Simulation summary

Within HSE, ScIn2AlO6 (space group P-6m2, hexagonal) is found to have a calculated smallest valence-to-conduction band gap at the same k-point of 4.140 eV.

Li8HfO6 (space group R-3) was studied in GGA-PBE, where its hole effective mass mh* harmonically averaged over directions equals 1.248 m_e.

B2 MgAg (space group Pm-3m, cubic) was studied in GGA-PBEsol, where its compression modulus equals 73 GPa. In experiments on it, the bulk modulus is 67.6 GPa (beta', single crystal, 150 K, from single-crystal elastic constants).

TiWO5 (space group Cc) (+2.4% biaxial strain in the (100) plane, other dimensions held) was studied in GGA-PBE, where its energy relative to the unstrained structure equals 4.206 meV atom⁻¹ and its average in-plane stress (tensile positive) equals 1.469 GPa.

orthorhombic yttrium chromite ((100) in-plane biaxial strain of -2%) was studied in MACE-MPA-0+D3(BJ) (machine-learned potential) (remark: not the ground state), where its average volume per atom equals 11.0 A^3/atom.

Pd (space group Fm-3m) was studied in r²SCAN, where its elastic stiffness coefficient c44 equals 64.05 GPa, its Poisson's ratio from the Hill-averaged bulk and shear moduli equals 0.395, its longitudinal sound speed in the polycrystalline material equals 4.521 km/s, its polycrystalline shear wave velocity equals 1.885 km/s and its Debye temperature from elastic wave velocities equals 257.0 K. When it is measured, the C44 is 71.73 GPa (single crystal, 300 K), the Poisson's ratio is 0.39 (fcc, 298 K, annealed), the longitudinal speed of sound is 4540 m/s (fcc, 293 K), the transverse speed of sound is 1900 m/s (fcc) and the Debye temperature is 274 K (compiled low-temperature limit).

In7AlAs6Sb2 (space group Pm) was studied in PET-OMat-S (machine-learned potential), where its ΔEf equals -0.20 eV atom⁻¹.

Within LDA, SnSi3C2Ge2 (space group P3m1, trigonal) ((0001) in-plane biaxial strain of +2%) is found to have an out-of-plane strain ε⊥ for the (0001) orientation of -0.660 %.

NiMo (space group P4/mmm, tetragonal) was studied in SevenNet-l3i5 (machine-learned potential), where its compression modulus equals 281 GPa.

Within r²SCAN, Ba2LaCu2TlO7 (space group Pmm2, orthorhombic) (+1% axial strain along [001] at fixed cross-section) (remark: doubtful) is found to have a near-Fermi-level density of states (DOS, window half-width ≈ 0.4 eV) of 0.136 states/eV per atom.

Within LDA, sodium ferrite (space group R-3m, rhombohedral) (+1.6% axial strain along [0001] at fixed cross-section) is found to have a near-Fermi-level density of states (DOS, window half-width ≈ 0.2 eV) of 0.886 states/eV per atom, a Fermi-surface average of vF of 0.497 10⁵ m/s, a spin polarisation in the vicinity of the Fermi level of -100 %, a largest single-site spin moment (m_max) of 0.853 μB, an energy relative to the unstrained structure of 1.854 meV atom⁻¹ and a uniaxial stress (tension positive) of 3.863 GPa. In experiments on unstrained NaFeO2 (β, Pna21), the ordered moment is 4.2 μB (for Fe, 290 K).

Within HSE06@PBE, Na2SrSnO4 (space group P-6m2, hexagonal) (-0.8% [0001] uniaxial strain) is found to have a calculated band gap of 1.67 eV.